Computed values

| Formula | Symmetry | System | Method | Remark | Volume [Å³ per atom] | experiment |
|---|---|---|---|---|---|---|
| Cu | - | - | DFT (PBEsol) | - | 11.3 | volume 11.49 Å³/atom (180 K, diffraction) |
| 2H-SiC | - | initially wurtzite | revPBE | - | 10.7 | volume 10.34 Å³/atom (diffraction) |
| Co₅Cu | P-62m | uniaxial strain ∥ [1-100]: +1.2% | MEAM (force field) | - | 11.3 | - |
| HfWN2 | P-6m2 | +2.4% uniaxial strain along [0001] | CHGNet 0.3.0 (machine-learned potential) | - | 11.2 | - |
| RuFe₂Pd | P4/mmm | P = 6 GPa | MACE-MPA-0 (machine-learned potential) | - | 13.2 | - |
| CdHgSSe | R3m | uniaxial strain ∥ [0001]: +1.6% | Stillinger-Weber (force field) | - | 26.6 | - |
| CdZnTe₂ | P-4m2 | - | DFT (PBE) | - | 32.8 | - |
| B2 NiAl | Pm-3m | - | r2SCAN meta-GGA | - | 11.7 | volume 11.96 Å³/atom (diffraction) |
| Mo₄S₇Se | Cm | uniaxial strain ∥ [010]: +0.5% | GFN1-xTB (tight binding) | doubtful: it relaxed to a cell whose proportions differ from the given one's by over 8% | 18.3 | - |
| SnSi₄C₅ | P3m1 | - | DFT (PBEsol) | - | 11.4 | - |
| TiO₂ | P6₂22 | -4.5% (11-20) biaxial strain | Buckingham (force field) | - | 20.8 | unstrained TiO2 (P42/mnm): volume 10.39 Å³/atom (diffraction) |
| FeTaO4 | F222 | - | DFT (PBEsol) | - | 12.2 | - |
| NbPtS2Se2 | C2/m | - | DFT-LDA | - | 19.9 | - |
| SnWSe₄ | P2/m | - | vdW-DF-cx | - | 24.1 | - |
| ZrNbTa₂Si₂ | Amm2 | P = 6 GPa | DFT-LDA | - | 16.0 | - |
| rock-salt SnSe | - | - | DFT-LDA | - | 25.5 | volume 27.27 Å³/atom (diffraction) |